Simulation summary

| formula | space group | system | functional | theoretical minimum direct energy gap [eV] | expt. |
|---|---|---|---|---|---|
| α-CdSO4(1 0 0) surface | Pmn21 | slab thickness = 6.5 Å | HSE06@PBE | 5.205 | - |
| Ta2O5(1 1 0) surface | Cmmm | slab thickness = 11.0 Å | PBE0@PBE | 5.447 | bulk Ta2O5 (Amm2): band gap = 4.0 eV (powder, diffuse reflectance) |
| rutile SnO2 | P42/mnm | (100) surface, 4.8 Å film | PBEsol | 1.931 | bulk SnO2 (P42/mnm): band gap = 3.6 eV (300 K, optical) |
| Janus SnSSe | P3m1 | - | revTPSS | 1.350 | - |
| InS | P63/mmc | - | HSE06@PBE | 1.599 | InS (β, orthorhombic): smallest direct gap = 2.58 eV |
| WSeTe | P-3m1 | sheet, 1 layer | HSE06@PBE | 2.097 | - |
| Si2GeSn(11-20) surface | R3m | 6.2 Å layer with hydrogen surface passivation | MS2 | 1.855 | - |
| CsRbGeF6 | F-43m | (110) surface, 6.4 Å film | PBE | 5.994 | - |
| CdZnS2(11-20) surface | P3m1 | slab thickness = 7.9 Å | PBE | 2.112 | - |
| GeBiSbTe4 | R3m | two-dimensional (2D) nanosheet, 1 monolayer | HSE06 | 0.756 | bulk GeBiSbTe4 (trigonal, R-3m): band gap = 0.2 eV |
| ZnSiCS | R3m | (11-20) surface, 8.2 Å film | PBEsol | 0.964 | - |
| SrPbCl4 | - | slab cut parallel to the (11-20) plane, ~8 Å slab cut parallel to {110} of the cubic parent structure, with Hg occupying the outermost Pb sites | PBE0@PBE | 4.302 | - |